First-principles data

DFT (PBEsol) gives W2MoTiSi5 (Cm, No. 8) (remark: doubtful: the average over energy may be far from the value at the Fermi level itself, and can even change the other way) an average DOS within approximately ±0.2 eV of the Fermi level of 0.177 states/eV per atom.
PET-OMat-S (machine-learned potential) gives Y2Pt2BiSb (R3m, No. 160) an elastic tensor component C44 of 45.40 GPa.
DFT (PBE) gives ordered Sr0.5Ca0.5TiO3 (P4/mmm, No. 123) (remark: doubtful: it includes the strain energy of another functional's geometry) a ΔEf of -3.20 eV atom⁻¹.
Measurements on unstrained V2O3 (R-3c) find a volume of 9.86 Å³/atom (diffraction). DFT (PBEsol) predicts that rhombohedral vanadium sesquioxide (+1.5% isotropic strain within the (0001) plane) has a cell volume per atom of 9.5 A^3/atom.
DFT (PBEsol) predicts that Si2GeO6 (C222, No. 21) has a longest O bond length in the first coordination shell of 1.749 Å.
HSE06 hybrid DFT predicts that HfMoO5 (C2/m, No. 12) (Cm chemical order, 86% hetero-pairs) (remark: doubtful: it includes the strain energy of another functional's geometry) has an energy relative to the Pm ordering of -85.87 meV atom⁻¹.
SevenNet-l3i5 (machine-learned potential) predicts that WNbCrN3 (R32) has a bulk modulus of 263 GPa.
PBE+D3(BJ) gives ordered GaSe0.875S0.125 (P3m1, No. 156) (-3.6% isotropic strain within the (0001) plane) an a of 3.616 Å, a cell parameter along the c axis of 32.24 Å, a crystal density of 5.197 g/cm³, an average nearest-neighbor distance ⟨dNN⟩ of 2.423 Å, a minimum distance from Ga to its nearest neighbors of 2.350 Å and a longest Ga bond length in the first coordination shell of 2.441 Å.